Compound  Symmetry  Case  Method  Remark  Result  experiment
α-MgSO$_{4}$  -  -  HSE06@PBE  -  calculated smallest direct gap 7.526 eV  -
t-HfO$_{2}$  -  [100] axis strained by +3%, remaining dimensions unchanged  PBE  -  energy relative to the unstrained cell 10.57 meV/atom; uniaxial stress, positive in tension 9.572 GPa  -
rock-salt YTe  Fm-3m  -  PBE  -  volume 29 Å³ per atom  volume = 28.30 Å³/atom (diffraction)
Zn$_{3}$CdO$_{4}$  Amm2, #38  -  WC  doubtful: the gap is so narrow that the bands may be inverted  hole mass (harmonic mean over directions) 0.169 m_e  -
Al$_{3}$PAsSb  P3m1, #156  -  BLYP  -  volume 26 Å³ per atom  -
V$_{5}$CN$_{4}$  R-3m, #166  under 9 GPa  PBEsol  -  volume 8 Å³ per atom  -
rutile SnO2  P42/mnm  +0.75% biaxial strain in the (110) plane  rigid-ion Morse (force field)  -  lowest optical phonon at the zone centre (negative if imaginary) 170.3 cm⁻¹  -
InCu$_{2}$ScO$_{4}$  C2/m, #12  [001] axis strained by +1.5%, remaining dimensions unchanged  PBEsol  -  calculated smallest direct gap 1.222 eV  -
Hf2SSe3  -  sheet  PBE  -  electron affinity 5.0 eV  -
Pb2Sc2Se5  P-3m1  P-3m1 order with 43% unlike pairs  PET-OMAD-S (machine-learned potential)  doubtful: it includes the strain energy of another functional's geometry  formation energy -1.1 eV per atom  -
rhombohedral Ni$_{3}$S$_{2}$  -  (0001)-plane biaxial strain: -1.5%  PBE  -  volume 13 Å³ per atom  unstrained Ni3S2 (R32): volume = 13.60 Å³/atom (diffraction)
LuLaO$_{3}$  R-3c, #167  under 16 GPa  revPBE+D3(BJ)  -  mean electron effective mass 0.65 electron masses  -
CaCdF4  R-3m  +0.75% biaxial strain in the (10-10) plane  PET-OMat-S (machine-learned potential)  -  volume 14 Å³ per atom  -
calcite-type CrBO$_{3}$  -  -  PBEsol  -  volume 9 Å³ per atom  volume = 8.59 Å³/atom (diffraction)
body-centered cubic Ni  -  -  PBE  -  density of states within about 0.2 eV of the Fermi level 2.038 states/eV per atom; mean Fermi velocity 2.669 10⁵ m/s  -
ZnPb$_{3}$SSe$_{3}$  R3m, #160  -  PBE  -  volume 33 Å³ per atom  -